DFT results

According to PET-OMat-S (machine-learned potential), Zr5Cu2Zn in No. 139 has a shear modulus (Hill average) of 38.62 GPa, a Young's modulus (Hill average) of 102.3 GPa, an elastic constant C11 of 137.2 GPa, an elastic constant C12 of 72.30 GPa, an elastic constant C13 of 78.08 GPa and an elastic constant C33 of 140.2 GPa.
At the hybrid DFT (HSE06) level, Ta2Mo5 in No. 12 (on the lattice of V2Mo5) shows a density of states within about 0.2 eV of the Fermi level of 0.361 states/eV per atom, a shear modulus (Hill average) of 155.0 GPa, a Young's modulus (Hill average) of 408.7 GPa, a Poisson's ratio (Hill average) of 0.319, a longitudinal speed of sound in a polycrystal of 6.540 km/s and a transverse speed of sound in a polycrystal of 3.373 km/s.
According to DFT-PBEsol, NbMoCo6 in P4/mmm has a formation energy of -0.08 eV/atom.
According to DFT-PBEsol, Gd4PtHg2Ga in No. 47 (-2.25% uniaxial strain along [010], other dimensions held) has a magnetic moment of 3.57 μB/atom.
According to DFT-PBEsol, MgPb4Zn2Te7 in Imm2 (remark: doubtful: the gap is so narrow that the bands may be inverted) has a hole mass (harmonic mean over directions) of 0.527 m_e.
According to DFT (r2SCAN), Ti4Mn3Pd in No. 123 (+1.6% uniaxial strain along [110], other dimensions held) (remark: doubtful) has a density of states within about 0.2 eV of the Fermi level of 0.764 states/eV per atom, a spin polarisation near the Fermi level of -53.14 %, a largest spin moment on one atom of 2.690 μB, an energy relative to the unstrained cell of 2.430 meV/atom and a uniaxial stress, positive in tension of 3.160 GPa.
At the PET-OMAD-S (machine-learned potential) level, ordered Ba0.5Sr0.5ZrO3 in No. 38 shows a volume of 14.4 Å³/atom.
At the vdW-DF3-opt1 level, PdNiAu6 in No. 139 (-1% biaxial strain in the (001) plane) shows a theoretical band gap of 0.00 eV.
According to DFT (LDA), Cu2NiSn in No. 129 (on the lattice of Ag2NiSn) has a density of states within about 0.2 eV of the Fermi level of 0.545 states/eV per atom.
According to SevenNet-l3i5 (machine-learned potential), PtCuO2 in No. 10 has a formation energy of -0.41 eV/atom.
According to r2SCANh, Ca4HfPtO8 in No. 10 has a theoretical band gap of 2.56 eV.
According to DFT (r2SCAN), La2BiTe in Cmme (+1.5% biaxial strain in the (001) plane) has a lattice constant a of 9.451 Å, a lattice constant b of 13.36 Å, a lattice constant c of 9.191 Å, a density of 7.031 g/cm³, a mean distance to the nearest neighbour of 3.291 Å and a shortest distance from Te to its first shell of neighbours of 3.289 Å.
At the PET-OMAD-S+D3(BJ) (machine-learned potential) level, W4Se5S3 in Cm shows a volume of 18.0 Å³/atom.
At the AM05 level, Ca2Ir4CdSi3 in No. 115 shows a volume of 17.4 Å³/atom.
According to DFT (r2SCAN), Ca2Nb2O7 in C2/m (-1% biaxial strain in the (001) plane) has a lattice constant a of 6.732 Å, a lattice constant b of 9.568 Å, a lattice constant c of 5.541 Å, a density of 3.579 g/cm³, a mean distance to the nearest neighbour of 1.936 Å and a shortest distance from O to its first shell of neighbours of 1.832 Å. In the lab, unstrained Ca2Nb2O7 (P21) shows a density of 4.39 g/cm³.
At the PET-OMat-S (machine-learned potential) level, WTaMoCo5 in No. 8 shows a lowest optical phonon at the zone centre (negative if imaginary) of 81.72 cm⁻¹.
At the HSEsol level, Zr5NbC5 in No. 12 (+1.5% uniaxial strain along [001]) shows a theoretical band gap of 0.00 eV.
At the rVV10 level, MoNbS4 in Pmmn shows a lowest optical phonon at the zone centre (negative if imaginary) of 23.48 cm⁻¹.
At the DFT-PBEsol level, ordered GaTe0.5Se0.5 in No. 46 (+1.5% biaxial strain in the (001) plane) shows a theoretical band gap of 0.00 eV. Experimentally, GaTe0.5Se0.5 (alloy, monoclinic, C2/m) has a band gap of 1.8 eV (nanostructure, photoluminescence).
At the hybrid DFT (HSE06) level, MnFeZn4 in Immm (+1.12% shear strain between [100] and [001]) shows a density of states within about 0.2 eV of the Fermi level of 0.223 states/eV per atom, a spin polarisation near the Fermi level of -28.51 % and a largest spin moment on one atom of 4.026 μB.
According to r2SCAN+SOC, La3AsS3 in No. 11 has a theoretical smallest direct gap of 0.584 eV.
At the DFT (r2SCAN) level, Fr3RbCu4 in Pmmm shows a bulk modulus of 9 GPa.
According to DFT-PBEsol, V2Al in No. 69 has a longitudinal speed of sound in a polycrystal of 7.048 km/s, a transverse speed of sound in a polycrystal of 3.699 km/s and an elastic Debye temperature of 515.7 K.
At the DFT (r2SCAN) level, ordered Hf0.5Zr0.5Si in No. 123 (+2% uniaxial strain along [100]) shows a lattice constant c of 5.363 Å, a density of 6.951 g/cm³, a mean distance to the nearest neighbour of 2.681 Å, a shortest distance from Hf to its first shell of neighbours of 2.681 Å, a longest distance from Hf to its first shell of neighbours of 2.695 Å and a mean transverse strain of -0.741 %.
At the MACE-MPA-0 (machine-learned potential) level, Ag2O3 in No. 43 (-2% biaxial strain in the (100) plane) shows an energy relative to the unstrained cell of 3.420 meV/atom and a mean in-plane stress, positive in tension of -2.118 GPa.
At the PET-OMat-S (machine-learned potential) level, ordered AlSb0.5As0.5 in No. 166 shows an elastic constant C44 of 25.90 GPa, a Poisson's ratio (Hill average) of 0.262, a Vickers hardness (empirical estimate) of 4.485 GPa, a longitudinal speed of sound in a polycrystal of 4.948 km/s, a transverse speed of sound in a polycrystal of 2.808 km/s and an elastic Debye temperature of 307.5 K.
At the PET-OMAD-S (machine-learned potential) level, BaIn4Sb2 in No. 12 (+2.25% shear strain between [001] and [010]) shows an energy relative to the unstrained cell of 0.774 meV/atom and a shear stress of 0.375 GPa.
At the EAM (force field) level, FeCoNi2 in No. 139 (-1.2% biaxial strain in the (001) plane) shows a volume of 11.1 Å³/atom.
According to Stillinger-Weber (force field), ordered Cd0.125Zn0.875S0.75Se0.25 in No. 156 (remark: without LO-TO splitting) has a highest zone-center phonon of 460 cm-1.
According to DFT (LDA), USbTe in P4/nmm has a density of states within about 0.2 eV of the Fermi level of 2.676 states/eV per atom, a spin polarisation near the Fermi level of 88.62 % and a largest spin moment on one atom of 2.199 μB. Experiment gives it an ordered moment of 1.93 μB (tetragonal P4/nmm, single crystal, for U, magnetization).
At the DFT (LDA) level, GaBP2 in No. 156 (+1.6% biaxial strain in the (11-20) plane) shows an energy relative to the unstrained cell of 6.625 meV/atom and a mean in-plane stress, positive in tension of 4.326 GPa.
According to r2SCAN+rVV10, CBr2Te4 in Pna21 has a formation energy of 0.09 eV/atom.